DFT results

Compound & Space group & Case & Theory & Remark & Result & expt. \\
\hline
CdZnGeS₄ & I4̄, #82 & - & PBEsol & without LO-TO splitting & highest optical phonon frequency at Γ 386 cm⁻¹ & - \\
LaTi₂In₃ & P4/mmm, #123 & - & PBEsol & - & net magnetization 0.09 μB per atom & - \\
Na₂LiInBrCl₅ & P1, #1 & - & HSE06 & - & theoretical band gap 4.85 eV & - \\
RbNaI₂O₆ & Pm, #6 & - & PBEsol & - & average volume per atom 17.5 Å³/atom & - \\
Y2S2Se & Immm & on the lattice of Sc2S2Se & LDA & - & theoretical lowest direct band-gap energy E_dir 1.498 eV & - \\
In₃GaP₄ & Pm, #6 & - & r2SCAN & - & average volume per atom 24.3 Å³/atom & - \\
TiWSSe3 & P3m1 & - & PBEsol & doubtful: it includes the strain energy of another functional's geometry & formation energy per atom -0.78 eV atom⁻¹ & - \\
tetragonal yttrium dicarbide & - & +2% biaxial strain in the (001) plane, other dimensions held & WC+SOC & - & theoretical band gap 0.00 eV & unstrained YC2 (I4/mmm): band gap = 0 eV (a metal, no gap) \\